zircon-type GdAsO4: theory against experiment

Highest zone-center phonon (calculated without LO-TO splitting). Calculations give 827 cm⁻¹ with PET-OMat-S (machine-learned potential), 876.6 cm⁻¹ with r2SCAN, 895 cm⁻¹ with PBE0, 829.4 cm⁻¹ with SevenNet-l3i5 (machine-learned potential), 893.8 cm⁻¹ with HSE06 and 847.4 cm⁻¹ with PBEsol. Measurements give 887 cm⁻¹ (polarised Raman).

Lattice constant c. Calculations give 6.431 Å with PBE+U and 6.338 Å with PBEsol. Experiment gives 6.353 Å (zircon), 6.358 Å (zircon) and 6.34 Å (diffraction).

Lattice constant a. Calculations give 7.251 Å with PBE+U and 7.138 Å with PBEsol. In the lab it is 7.138 Å (zircon), 7.133 Å (zircon) and 7.14 Å (diffraction).